We ran DFT-PBEsol on InGa3Al2N6 [Cm] (+2% biaxial strain in (001), no Poisson relaxation) and found that its strain energy Es is 12.24 meV/atom and its mean in-plane stress σ∥ (positive = tensile) is 8.221 GPa.

When Li2TaNbO6 [R-3] is calculated with AM05, the calculated Eg (direct) is 2.898 eV.

When Ag3In4 [Amm2] is calculated with DFT-r2SCAN, the mean atomic volume is 21.8 Å³/atom.

When KLa2VO6 [C2/m] is calculated with DFT-r2SCAN, the maximum local spin moment is 0.000 μB.

We ran DFT-r2SCAN on InB5N2Sb4 [P3m1] and found that its mean atomic volume is 16.1 Å³/atom.

We ran DFT-r2SCAN on PdZrP2 [P4/nmm] and found that its calculated band gap Eg is 0.00 eV.

We ran DFT-PBE on NiAs-type CrTe and found that its net magnetic moment μ is 1.71 μB per atom. In experiments on CrTe (P63/mmc), the saturation moment per atom is 1.25 μB.

We ran GW (G0W0 from PBE) on half-Heusler ZrNiSn [F-43m] and found that its calculated band gap Eg is 1.02 eV. When it is measured, the band gap is 0.46 eV (activation of high-temperature resistivity).

When calcite-type ScBO3 (shear strain of +2.4% between the [0001] and [1-100] directions) is calculated with PET-OMat-S (machine-learned potential), the strain energy Es is 1.215 meV/atom and the shear stress is 1.608 GPa.

We ran DFT-PBE on ZrSi4C5 [R3m] and found that its mean atomic volume is 11.6 Å³/atom.

We ran PBE+D3(BJ) on CuBiF4 [R-3m] (remark: doubtful) and found that its hole effective mass mh* harmonically averaged over directions is 6.232 m₀.

When FePt2Ni [P4/mmm] (+2.4% strain applied along the [001] axis) is calculated with EAM (force field), the mean atomic volume is 12.8 Å³/atom.